{"compound": "CdAlSbSe", "space_group": "R3m", "method": "r2SCAN+rVV10", "shear modulus [GPa]": 23, "Young's modulus (Y) [GPa]": 61}
{"compound": "ZrAl3C3", "space_group": "P63/mmc", "method": "DFT (PBEsol)", "formation energy [eV per atom]": -0.35}
{"compound": "DyPaNi2B8", "space_group": "Pmc21", "method": "DFT (r2SCAN)", "ρ_calc [g cm⁻³]": 8.50, "E_compound − E_competing phases [meV/atom]": 86, "electronic DOS g(EF) [per eV per atom]": 0.49}
{"compound": "Mg2IrSn", "space_group": "P42/mnm", "method": "hybrid DFT (HSE06)", "calculated band gap Eg [eV]": 0.00}
{"compound": "Ca2InGa2GeSi2O12F", "space_group": "P21/m", "method": "G0W0@r2SCAN (with r2SCAN's spin-orbit coupling added)", "calculated spin-orbit-corrected G0W0 minimum direct gap [eV]": 6.34, "calculated G₀W₀+SOC gap difference Eg(direct) − Eg(fundamental) [eV]": 0.06}
{"compound": "Ba4SrFeSb2O12", "space_group": "I4/mmm", "method": "r2SCAN+U", "net magnetization [μB per atom]": 0.00}
{"compound": "Sc4Hf2TaWOs8", "space_group": "P4/mmm", "method": "DFT (r2SCAN)", "bulk modulus [GPa]": 235}
{"compound": "Zr3Al3C5", "space_group": "P63/mmc", "method": "r2SCAN+rVV10", "volume [A^3/atom]": 12.2}
{"compound": "Sr3Mg2CdZn3Sb6", "space_group": "P2/m", "method": "DFT (r2SCAN)", "volume [A^3/atom]": 28.9}
{"compound": "ordered InSe0.5S0.5", "space_group": "Cc", "method": "DD-RSH-CAM with spin-orbit coupling", "calculated DD-RSH-CAM minimum direct gap minus fundamental gap [eV]": 0.14}
{"compound": "CsAu3", "space_group": "P-62m", "method": "DFT (r2SCAN)", "width of the spectral range with hyperbolic behavior [eV]": 1.89, "C* value in CIELAB colour space": 2, "L*": 75, "redness (a*)": -1, "b* value": 2, "minimum ħω_p over polarizations [eV]": 2.18}
{"compound": "HfSnO4", "space_group": "C2/c", "method": "DFT (r2SCAN)", "bulk modulus [GPa]": 209}
{"compound": "In3Se4", "space_group": "P-3m1", "method": "r2SCAN+rVV10", "intermediate-to-maximum principal plasma frequency ratio": 1, "flat-surface solar absorptance [%]": 74, "light transmittance τv of a layer of thickness 10 nm under daylight illumination [%]": 80, "plasmonic quality factor −ε1/ε2 at 633 nm": 0.00, "optical reflectivity at a wavelength of 633 nm [%]": 19, "difference in reflectivity between polarization directions at a wavelength of 633 nm [points]": 4}
{"compound": "ordered In0.25Ga0.75N", "space_group": "P-4m2", "system": "temperature: 300", "method": "Boltzmann equation in r2SCAN", "Tr(κL)/3 (r2SCAN, T = 300 K) [W/mK]": 92.2, "smallest eigenvalue of the κL tensor at 300 K (r2SCAN-BTE) [W/mK]": 65.08, "lattice thermal conductivity anisotropy ratio κ_max/κ_min at 300 K (BTE, r2SCAN)": 1.63, "average phonon linewidth-to-frequency ratio at 300 K from the Boltzmann transport equation with r2SCAN [%]": 0.20, "wave-like tunneling fraction of the lattice thermal conductivity at 300 K from the Boltzmann transport equation with r2SCAN [%]": 0.00, "measured": "In0.25Ga0.75N (alloy, P63mc): thermal conductivity 2.8 W/(m K) (film, 608 nm, 295 K, time-domain thermoreflectance)"}
{"compound": "Sr10(AsO4)6(O2)", "space_group": "P-3", "system": "temperature: 300", "method": "hybrid DFT (HSE06)", "κph at 300 K along the most thermally conductive direction, from the BTE at the HSE06 level [W/mK]": 0.95, "average isotopically pure lattice thermal conductivity at 300 K (BTE, HSE06) [W/mK]": 0.86, "four-phonon scattering rate normalized to the total rate for heat-carrying phonons at 300 K (BTE at the HSE06 level) [%]": 30.0, "MFP below which phonons contribute 50% of κ_lat at 300 K (HSE06, BTE) [nm]": 5.5, "a-axis lattice thermal conductivity at 300 K (BTE, HSE06) [W/mK]": 0.81, "κph,b (300 K, HSE06 BTE) [W/mK]": 0.81}
{"compound": "BeAl31As32", "space_group": "P-43m", "method": "DFT (r2SCAN)", "volume [A^3/atom]": 22.7}